Q: What does WC give for a (111) slab of cubic cobalt metal (Fm-3m) (8.1 Å film)?
A: The magnetization M is 1.68 μ_B/atom.

Q: What does DFT-r2SCAN give for a (001) slab of orthorhombic Ir2Co3 (Immm) (6.5 Å film)?
A: The magnetization M is 1.60 μ_B/atom.

Q: What does vdW-DF give for a (010) slab of monoclinic RuCoNi (P21/m) (3.8 Å film)?
A: The magnetization M is 0.70 μ_B/atom.

Q: What does vdW-DF-cx give for FeCoNi2B2 (Fmm2)?
A: The magnetization M is 0.50 μ_B/atom.

Q: What does DFT-PBE give for a 2D sheet of tetragonal WV2MoO10 (P-4) (2 layers)?
A: The magnetization M is 0.14 μ_B/atom.

Q: What does DFT (LDA) give for the (100) surface of NiFe (C2/m) (8.2 Å film)?
A: The magnetization M is 1.73 μ_B/atom.

Q: What does DFT-PBEsol give for the (110) surface of MnFe2Co (P4mm) (3.9 Å film)?
A: The magnetization M is 2.66 μ_B/atom.

Task: estimate the DFT (LDA) result for orthorhombic LuFe2B2C (Fmmm).
Answer: magnetization M 0.48 μ_B/atom

Task: estimate the DFT (LDA) result for cubic BaSrNiWO6 (F-43m).
Answer: magnetization M 0.20 μ_B/atom

Q: What does DFT-PBEsol give for a (0001) film of CoNi2 (about 12 Å thick ({111} on the underlying cubic axes), with Pt for the outermost Ni)?
A: The magnetization M is 0.87 μ_B/atom.

Q: What does DFT-HSE06 give for rhombohedral Sr6MgCdIr2O12 (R32)?
A: The magnetization M is 0.09 μ_B/atom.

Task: estimate the HSEsol result for a sheet of CuNi2I6 (C2/m) (2 layers) (remark: not the ground state).
Answer: magnetization M 0.41 μ_B/atom

Q: What does PBE+D3(BJ) give for monoclinic HfVS4 (P2/m)?
A: The magnetization M is 0.17 μ_B/atom.

Task: estimate the DFT (LDA) result for a (100) slab of rutile vanadium(IV) oxide (P42/mnm) (9.1 Å film).
Answer: magnetization M 0.33 μ_B/atom

Task: estimate the PW91 result for a (10-10)-oriented slab of Fe2Ni (about 10 Å thick ({211} on the underlying cubic axes)).
Answer: magnetization M 2.01 μ_B/atom

Q: What does DFT-PBEsol give for CoAg (R-3m)?
A: The magnetization M is 0.85 μ_B/atom.

Task: estimate the DFT-PBE result for a (100) slab of tetragonal MnFeNi2 (I-4m2) (5.3 Å film).
Answer: magnetization M 1.98 μ_B/atom

Task: estimate the DFT-PBEsol result for the (110) surface of Co2NiGe (Fm-3m) (4.0 Å film).
Answer: magnetization M 0.77 μ_B/atom

Q: What does DFT (LDA) give for a sheet of VSn4S10 (C2/m) (1 layer)?
A: The magnetization M is 0.07 μ_B/atom.

Q: What does DFT-PBE give for hexagonal Fe2SnGe (P-6m2)?
A: The magnetization M is 0.70 μ_B/atom.

Q: What does vdW-DF-C09 give for a (100) slab of monoclinic NiCu (C2/m) (16.2 Å film)?
A: The magnetization M is 0.12 μ_B/atom.

Q: What does RPBE give for a (10-11) slab of rhombohedral Ni2Cu3 (R-3m) (8.7 Å film)?
A: The magnetization M is 0.14 μ_B/atom.

Task: estimate the DFT-r2SCAN result for the (010) surface of FeNiB (Ima2) (10.0 Å film).
Answer: magnetization M 0.92 μ_B/atom

Q: What does DFT (LDA) give for B2 CoFe (Pm-3m)?
A: The magnetization M is 2.22 μ_B/atom.
As measured, it has a saturation moment per atom of 2.4 μB (nearly complete atomic order).

Task: estimate the DFT-PBE result for a (110) slab of tetragonal VCoCuAl (P4mm) (7.8 Å film).
Answer: magnetization M 0.01 μ_B/atom

Task: estimate the DFT-r2SCAN result for FeCoNi (I4mm).
Answer: magnetization M 1.75 μ_B/atom
In experiments on Fe0.333Co0.333Ni0.333 (alloy, Fm-3m), the saturation moment per atom is 1.702 μB (5 K, SQUID magnetometry).

Q: What does DFT-PBEsol give for a (110) slab of tetragonal TiAu2 (I4/mmm) (12.1 Å film)?
A: The magnetization M is 0.00 μ_B/atom.

Q: What does DFT-PBE give for orthorhombic MnFe2 (Fmmm)?
A: The magnetization M is 1.69 μ_B/atom.

Task: estimate the DFT-PBEsol result for a (110) slab of tetragonal VAu4 (I4/m) (13.6 Å film).
Answer: magnetization M 0.43 μ_B/atom

Task: estimate the r2SCAN+rVV10 result for a (001) slab of alpha-Sr2VO4 (I4/mmm) (12.6 Å film).
Answer: magnetization M 0.14 μ_B/atom

Task: estimate the DFT-PBEsol result for hexagonal CsVF4 (P-62m).
Answer: magnetization M 0.33 μ_B/atom

Q: What does DFT-PBE give for a (11-20) slab of rhombohedral copper chromium diselenide (R3m) (7.3 Å film)?
A: The magnetization M is 0.75 μ_B/atom.